Simulation summary

C2H7CeO8S (P-1, #2); r²SCAN+rVV10; volume per atom 9.5 Å^3/atom [measured: volume = 9.84 Å³/atom (100 K, diffraction)]
cesium chromium chloride (CsCr2Cl6) (P-31m, #162); r²SCAN+U+rVV10; electron density-of-states effective mass 11 m0; effective density of states for electrons at room temperature 9.6e+20 cm⁻³; E(next same-spin CB) − E(lowest CB) 0.49 eV; separation between the spin-up and spin-down conduction band minima 2.15 eV; mh* 14 m0; hole DOS effective mass 9.4 m0
copper palladium aluminum selenide (Cu2PdAlSe4) (I-42m, #121); r²SCAN; reflection dip wavelength λ_dip 530 nm; minimum reflectance of the dip 6 %
Ta3V8Mo (P3m1); r²SCAN; average interband ε₂ between 800 and 2500 nm 49
magnesium tantalum oxide (MgTa2O6) (Pbcn, #60); r²SCAN; electron density-of-states effective mass 4.7 m0; effective density of states for electrons at room temperature 2.5e+20 cm⁻³; CB1–CB2 separation 0.00 eV; mh* 4.5 m0; hole DOS effective mass 5.5 m0; valence-band effective DOS at room temperature 3.2e+20 cm⁻³
lanthanum silicide (LaSi2) (P6/mmm, #191); r²SCAN; volume per atom 21.7 Å^3/atom
calcium titanium tin oxide (Ca2TiSn2O8) (C2/m, #12); r²SCAN; Pugh's ratio B/G 2.32; longitudinal sound velocity 6.44 km/s; S-wave velocity VS 3.37 km/s; mean sound velocity vm 3.77 km/s; ΘD 473 K; amorphous limit of the lattice thermal conductivity 1.3 W/m-K
strontium silver germanide (Sr4Ag3Ge) (Pmm2, #25); r²SCAN; partial DOS of Sr 4d states at EF per eV and Sr atom 0.62; partial DOS of Ag 4d states at EF per eV and Ag atom 0.034; partial DOS of Ge 4s states at EF per eV and Ge atom 0.023; partial DOS of Ge 4p states at EF per eV and Ge atom 0.86
intermetallic MnRhIrPt (Pmmm, #47); r²SCAN; rigidity modulus 133 GPa; E 337 GPa; Poisson's ratio 0.27; ρ 16 g/cm^3; bulk modulus 245 GPa; universal anisotropy index (5G_V/GR + KV/KR − 6) 0.49
YAuO2 (P63/mmc); r²SCAN; Bader partial charge averaged over Y sites 2.25 e; Bader partial charge averaged over Au sites 0.35 e; Bader partial charge averaged over O sites -1.30 e
silver copper fluoride (Ag2CuF4) (Cmmm, #65); r²SCAN+U; Cu local moment 0.80 μB
palladium copper silicide (Pd5Cu2Si) (Pbam, #55); r²SCAN; average interband ε₂ between 800 and 2500 nm 47
intermetallic TaRuCu2 (I4/mmm, #139); r²SCAN; ε2 at 3 eV excluding the intraband (Drude) term 31; ε2 at 5 eV excluding the intraband (Drude) term 11
calcium nickel copper arsenide (CaNiCuAs2) (I-4m2, #119); r²SCAN; intraband plasma frequency 4.19 eV; rms electron group velocity at EF 6.28 ×10⁵ m/s; ρ0λ product 18.0 ×10⁻¹⁶ Ω m²; ħω_p,min 4.11 eV; highest plasma frequency ωp in any direction 4.23 eV; best-axis ρλ 17.9 ×10⁻¹⁶ Ω m²
rubidium magnesium neptunium sulfide (Rb2MgNp2S6) (C2/m, #12); r²SCAN+rVV10; hole mass along the b-axis 12 m0; valence-band hole effective mass at an angle of 7° to a 29 m0
yttrium magnesium scandium selenide (Y3MgSc3Se8) (R-3m, #166); r²SCAN; unscreened intraband plasma energy 3.96 eV; minimum Drude plasma frequency over polarization directions 3.79 eV; lowest plasmon energy ħω_pl 17.57 eV; solar absorptance of an opaque sample 60 %; daylight transmittance of a 10 nm film 88 %; width of the photon-energy range with hyperbolic dispersion 0.00 eV
EuB8O15H4 (P2_1, #4); r²SCAN; ΔHf -2.36 eV atom⁻¹
tungsten manganese boride (WMn2B4) (Immm, #71); r²SCAN; W local moment -0.06 μB; Mn local moment 2.16 μB
zirconium ruthenium zinc germanide (ZrRu4Zn2Ge) (P4/mmm, #123); r²SCAN; real part of the relative permittivity at 633 nm 2.1; imaginary dielectric function ε2(633 nm) 13
intermetallic CaCu2In3 (Cmcm, #63); r²SCAN; shortest Cu–In distance 2.60 Å; shortest Ca–In distance 3.39 Å
rubidium iron telluride (Rb2FeTe2) (Ibam, #72); r²SCAN+rVV10; volume per atom 37.4 Å^3/atom
Fe3Ir4Al8 (Pm-3m); r²SCAN; intraband plasma frequency 2.82 eV; rms electron group velocity at EF 3.53 ×10⁵ m/s; ρ0λ product 22.7 ×10⁻¹⁶ Ω m²
CeAuZn (Pnma); r²SCAN; electric field gradient Vzz at Zn 6.84 ×10²¹ V/m²; EFG asymmetry (Zn) 0.02; magnitude of CQ(Zn) 20.2 MHz; highest nuclear quadrupole resonance frequency of zinc 6.06 MHz
Heusler AlNi2Sc; r²SCAN (remark: metallic, and in good metals electrons carry most of the heat); κel at room temperature from the Wiedemann–Franz relation 55 W/m-K; Pugh's ratio B/G 2.17; longitudinal sound velocity 6.35 km/s; S-wave velocity VS 3.39 km/s; mean sound velocity vm 3.79 km/s; ΘD 473 K; amorphous limit of the lattice thermal conductivity 1.3 W/m-K